Within BEEF-vdW, hexagonal In2SrAs2 in P6_3/mmc is found to have an isotropic shear modulus of 26.9 GPa, an isotropic Young's modulus of 65.8 GPa, an isotropic Poisson's ratio of 0.224, an elastic constant C11 of 77.1 GPa, an elastic constant C12 of 19.9 GPa and an elastic constant C13 of 21.3 GPa.

rock salt PbSe was studied in r2SCAN+D4, where its isotropic shear modulus equals 30.3 GPa, its isotropic Young's modulus equals 76.1 GPa, its isotropic Poisson's ratio equals 0.257, its elastic constant C11 equals 133 GPa, its elastic constant C12 equals 11.5 GPa and its elastic constant C13 equals 11.5 GPa. In experiments on it, the shear modulus is 25.9 GPa (clausthalite), the Young's modulus is 64.3 GPa (polycrystal, PECS sintered, resonant ultrasound spectroscopy), the Poisson's ratio is 0.29 (rock salt, ultrasonic sound velocity), the C11 is 123.7 GPa (rock salt, 298 K) and the C12 is 19.3 GPa (rock salt, 298 K).

B2 MgY in Pm-3m was studied in DFT (r2SCAN), where its isotropic shear modulus equals 25.6 GPa, its isotropic Young's modulus equals 64.3 GPa, its isotropic Poisson's ratio equals 0.258, its elastic constant C11 equals 59.1 GPa, its elastic constant C12 equals 36.8 GPa and its elastic constant C13 equals 36.8 GPa. Measurements on MgY (Pm-3m) find a shear modulus of 26.8 GPa (Voigt average from measured stiffnesses), a C11 of 53.3 GPa and a C12 of 36.4 GPa.

Within DFT-LDA, berndtite (SnS2) in P-3m1 is found to have an isotropic shear modulus of 23.7 GPa, an isotropic Young's modulus of 58.9 GPa, an isotropic Poisson's ratio of 0.242, an elastic constant C11 of 134 GPa, an elastic constant C12 of 37.0 GPa and an elastic constant C13 of 16.6 GPa.

Within vdW-DF3-opt2, bromargyrite (AgBr) is found to have an isotropic shear modulus of 10.3 GPa, an isotropic Young's modulus of 28.9 GPa, an isotropic Poisson's ratio of 0.399, an elastic constant C11 of 73.7 GPa, an elastic constant C12 of 35.0 GPa and an elastic constant C13 of 35.0 GPa. Experimentally, it has a shear modulus of 8.8 GPa, a Young's modulus of 25.3 GPa, a Poisson's ratio of 0.399, a C11 of 56.3 GPa (cubic, single crystal, 298 K) and a C12 of 33 GPa (single crystal, 293 K, ultrasonic).

CaB3O3(OH)5·4H2O in P21/c was studied in BLYP, where its isotropic shear modulus equals 14.3 GPa, its isotropic Young's modulus equals 35.1 GPa, its isotropic Poisson's ratio equals 0.227, its elastic constant C11 equals 51.0 GPa, its elastic constant C12 equals 10.5 GPa and its elastic constant C13 equals 12.1 GPa.

NaCl was studied in r2SCAN+D4, where its isotropic shear modulus equals 17.6 GPa, its isotropic Young's modulus equals 43.6 GPa, its isotropic Poisson's ratio equals 0.242, its elastic constant C11 equals 61.7 GPa, its elastic constant C12 equals 11.5 GPa and its elastic constant C13 equals 11.5 GPa. Experiment gives it a shear modulus of 14.5 GPa (rock salt, 300 K, Hill average of measured single-crystal elastic constants, Brillouin scattering), a Young's modulus of 40 GPa (rock salt), a Poisson's ratio of 0.26 (single crystal, 300 K, isotropic average of handbook single-crystal elastic constants), a C11 of 49 GPa (NaCl structure, 298 K, adiabatic) and a C12 of 13 GPa (B1 rocksalt, 300 K, earlier experiment).

Cr2CdSe4 spinel was studied in DFT-LDA, where its isotropic shear modulus equals 26.9 GPa, its isotropic Young's modulus equals 72.7 GPa, its isotropic Poisson's ratio equals 0.354, its elastic constant C11 equals 108 GPa, its elastic constant C12 equals 70.8 GPa and its elastic constant C13 equals 70.8 GPa.

skutterudite RhSb3 was studied in rVV10, where its isotropic shear modulus equals 48.1 GPa, its isotropic Young's modulus equals 121 GPa, its isotropic Poisson's ratio equals 0.254, its elastic constant C11 equals 160 GPa, its elastic constant C12 equals 43.1 GPa and its elastic constant C13 equals 43.1 GPa.

Within RPBE, zinc blende BP in F-43m is found to have an isotropic shear modulus of 158 GPa, an isotropic Young's modulus of 355 GPa, an isotropic Poisson's ratio of 0.119, an elastic constant C11 of 330 GPa, an elastic constant C12 of 67.9 GPa and an elastic constant C13 of 67.9 GPa. In experiments on BP (F-43m), the shear modulus is 136 GPa, the Young's modulus is 362 GPa (polycrystal, nanoindentation), the Poisson's ratio is 0.19, the C11 is 315 GPa (cubic, single crystal, 298 K) and the C12 is 100 GPa (zincblende, 298 K, Brillouin scattering).

NaCl-type LiBr was studied in PBE0, where its isotropic shear modulus equals 17.3 GPa, its isotropic Young's modulus equals 42.6 GPa, its isotropic Poisson's ratio equals 0.234, its elastic constant C11 equals 44.6 GPa, its elastic constant C12 equals 17.8 GPa and its elastic constant C13 equals 17.8 GPa. In experiments on it, the shear modulus is 15.06 GPa (rock salt, 295 K, Hill average of single-crystal elastic constants, ultrasonic pulse), the Young's modulus is 37.67 GPa (NaCl structure, polycrystal, 298 K, Voigt-Reuss-Hill average of single-crystal constants, from single-crystal elastic constants), the Poisson's ratio is 0.255 (NaCl structure, polycrystal, 298 K, Voigt-Reuss-Hill average of single-crystal constants, from single-crystal elastic constants), the C11 is 39.29 GPa (B1, single crystal, 298 K, adiabatic) and the C12 is 18.8 GPa (single crystal, 298 K).

hexagonal AlTi2N in P6_3/mmc was studied in DFT (r2SCAN), where its isotropic shear modulus equals 130 GPa, its isotropic Young's modulus equals 310 GPa, its isotropic Poisson's ratio equals 0.192, its elastic constant C11 equals 339 GPa, its elastic constant C12 equals 72.0 GPa and its elastic constant C13 equals 93.8 GPa. In experiments on it, the shear modulus is 112 GPa (ultrasonic pulse echo), the Young's modulus is 285 GPa (polycrystal, resonant ultrasound spectroscopy) and the Poisson's ratio is 0.18 (MAX phase, hexagonal).